NaTaN2 [I-42d] by DFT-HSE06 -> calculated VBM–CBM gap 3.52 eV
ScNbSi [P4/nmm] by r2SCAN+rVV10 -> calculated VBM–CBM gap 0.00 eV
La3Co2Si2N3 [I4/mmm], (100) slab, 7.5 Å film by DFT-PBEsol -> calculated VBM–CBM gap 0.00 eV
ZnHgSSe [Cc] by DFT-HSE06 -> calculated VBM–CBM gap 1.31 eV
CoSb2O3Br2 [P-1] by r2SCAN+rVV10 (remark: not the ground state) -> calculated VBM–CBM gap 1.63 eV
K2AgVSe4 [Fddd], (100) slab, 4.4 Å film by HISS -> calculated VBM–CBM gap 1.74 eV
PdNiZnIn [F-43m] by DFT-PBEsol -> calculated VBM–CBM gap 0.00 eV
Sc2HfIn3 [P4/mmm], (110) slab, 8.9 Å film by DFT-HSE06 -> calculated VBM–CBM gap 0.00 eV
B4P2AsSb [Cm], (010) slab, 8.4 Å film by DFT-r2SCAN -> calculated VBM–CBM gap 0.62 eV
NbRuCu [I4mm] by BEEF-vdW -> calculated VBM–CBM gap 0.00 eV
InGa3S4 [Cm] by rev-vdW-DF2 -> calculated VBM–CBM gap 1.09 eV
α-PbCl2 by evGW0@PBEsol -> calculated VBM–CBM gap 4.43 eV; vs lab value: band gap 4.86 eV (orthorhombic, 5 K, from n=1 and n=2 excitons, assumed hydrogenic, exciton series)
Au4Ag3Sn2 [C2/m], (100) surface, 4.4 Å film by DFT-HSE06 -> calculated VBM–CBM gap 0.00 eV
BaVAs2O8 [C2/m], (100) slab, 8.2 Å film by DFT-HSE06 -> calculated VBM–CBM gap 1.93 eV
GeP [R3m], 2D slab, 1 layer by DFT-PBEsol -> calculated VBM–CBM gap 1.39 eV; vs lab value: bulk GeP (C2/m): band gap 0.9 eV
Sr4TaSbN2O6 [Amm2] by PBE0-1/3 -> calculated VBM–CBM gap 5.43 eV